Calculated properties

PbI2, Tl substituting for Pb in a sheet, 1 in 12 / HSE06 / computed largest eigenvalue gap in the neighborhood of the Fermi level: 2.139 eV / computed gap between the highest occupied and lowest unoccupied levels: 0.646 eV / total spin moment per cell: 1 μ_B / largest single-site spin moment (m_max): 0.264 μ_B
Sn₃Zr₂HfN₈ [C2/m] / PBE / enthalpy of formation: -0.6 eV atom⁻¹
In2AsSb [P3m1], (11-20) surface, 4.5 Å film / revPBE+D3(BJ) / CBM depth below vacuum: 3.4 eV
(001)-oriented α-cristobalite germanium dioxide surface, film thickness 9.0 Å / PET-MAD-S 1.6 (machine-learned potential) / γ_surf: 1.7 J/m^2
(112̄0)-oriented phase III potassium nitrate surface, film thickness 5.5 Å / PBE / γ_surf: 0.2 J/m^2
HfSSe [P3m1], sheet, 3 layers / PBE+D3(BJ) / ionisation energy: 5.7 eV
SnSSe [Pm], sheet, 1L nanosheet / r2SCAN+D3(BJ) / CBM depth below vacuum: 5.2 eV
TiSn2S6 [C2/m], sheet, 2 layers / optB88-vdW / ionisation energy: 6.7 eV
C, B substituting for C in a sheet, 3.12% B / PBE / thickness excluding van der Waals radii: 0.000 Å / ⟨d⟩ from the doped site to its 3 NNs: 1.495 Å / per-atom area change ΔA/A_0: 1.072 %
GeSi2N4 [Pm], neutral N vacancy (site 5 of 8), 28-atom cell / RPBE (remark: doubtful) / total spin moment per cell: 0.458 μ_B / largest single-site spin moment (m_max): 0.121 μ_B
ordered Hf₀.₅Zr₀.₅SeTe [Cm], sheet, 1L nanosheet / PBE+D3(BJ) / cleavage energy: 0.5 J/m^2
silver iodide (AgI) [I4̄m2], Te_I, biaxial ε_∥ = +3% on (001), doping level 1/16 / revPBE / computed largest eigenvalue gap in the neighborhood of the Fermi level: 1.487 eV / computed gap between the highest occupied and lowest unoccupied levels: 0.000 eV; vs experimental value: undoped AgI (P63mc): band gap 2.8 eV